{"compound": "2H-CuGaO2", "space_group": "P63/mmc", "system": "+2% (0001) biaxial strain", "method": "r²SCAN", "remark": "without LO-TO splitting", "highest zone-center phonon frequency [cm-1]": 758, "expt.": "unstrained CuGaO2 (rhombohedral delafossite, R-3m): highest zone-centre phonon 729 cm⁻¹ (Raman spectroscopy)"}
{"compound": "Bi1 Sb1 Te3", "system": "free-standing 2D crystal, isotropic in-plane strain of +1.5%", "method": "DFT-LDA", "remark": "without LO-TO splitting", "highest zone-center phonon frequency [cm-1]": 167}
{"compound": "As4 In3 Tl1", "space_group": "P3m1", "method": "SevenNet-0 (machine-learned potential)", "remark": "without LO-TO splitting", "highest zone-center phonon frequency [cm-1]": 197}
{"compound": "w-BN", "method": "PW91", "remark": "without LO-TO splitting", "highest zone-center phonon frequency [cm-1]": 1116, "expt.": "BN (hexagonal, AA' stacking, P63/mmc): highest zone-centre phonon 1366 cm⁻¹ (Raman spectroscopy)"}
{"compound": "ordered Hf0.5Zr0.5O2", "space_group": "P-4m2", "system": "+1.5% (001) biaxial strain", "method": "SevenNet-0 (machine-learned potential)", "remark": "without LO-TO splitting", "highest zone-center phonon frequency [cm-1]": 607}
{"compound": "1T-GeSe2", "system": "at the lattice parameters of SnSe2", "method": "rev-vdW-DF2", "remark": "without LO-TO splitting", "highest zone-center phonon frequency [cm-1]": 243}
{"compound": "gray selenium (Se)", "system": "+1.6% (10-10) biaxial strain, out-of-plane dimension fixed", "method": "PBEsol+D3(BJ)", "remark": "without LO-TO splitting", "highest zone-center phonon frequency [cm-1]": 188, "expt.": "unstrained Se (trigonal, P3121): highest zone-centre phonon 233 cm⁻¹ (vibrational spectroscopy)"}
{"compound": "ordered GaP0.5As0.25Sb0.25", "space_group": "P1", "system": "at the lattice parameters of In4P2AsSb", "method": "PET-OMAD-S (machine-learned potential)", "remark": "without LO-TO splitting", "highest zone-center phonon frequency [cm-1]": 266}
{"compound": "SiSn", "space_group": "Imm2", "method": "GGA-PBE", "remark": "without LO-TO splitting", "highest zone-center phonon frequency [cm-1]": 417}
{"compound": "ordered Hg0.5Zn0.5S", "space_group": "R3m", "system": "+3% (0001) biaxial strain", "method": "DFT-LDA", "remark": "without LO-TO splitting", "highest zone-center phonon frequency [cm-1]": 331}
{"compound": "Ge1 In2 S2 Te2", "space_group": "Imm2", "method": "PET-OMat-S (machine-learned potential)", "remark": "without LO-TO splitting", "highest zone-center phonon frequency [cm-1]": 266}
{"compound": "Al2 O3", "space_group": "R3m", "method": "PET-MAD-S 1.6+D3(BJ) (machine-learned potential)", "remark": "without LO-TO splitting", "highest zone-center phonon frequency [cm-1]": 875, "expt.": "Al2 O3 (corundum, R-3c): highest zone-centre phonon 751 cm⁻¹ (ceramic, Raman backscattering)"}
{"compound": "ordered W0.5Mo0.5O3", "space_group": "P4/mmm", "method": "PET-OMAD-S (machine-learned potential)", "remark": "without LO-TO splitting", "highest zone-center phonon frequency [cm-1]": 932}
{"compound": "ordered Ga0.75Al0.25As0.5P0.5", "space_group": "Cm", "method": "GGA-PBEsol", "remark": "without LO-TO splitting", "highest zone-center phonon frequency [cm-1]": 427}
{"compound": "Co3 Ge1 Ir1 Si3", "space_group": "R3", "method": "GGA-PBEsol", "remark": "without LO-TO splitting", "highest zone-center phonon frequency [cm-1]": 409}
{"compound": "tetrataenite (NiFe)", "system": "[001] axis strained by +1.6%, remaining dimensions unchanged", "method": "SevenNet-0 (machine-learned potential)", "remark": "without LO-TO splitting", "highest zone-center phonon frequency [cm-1]": 280}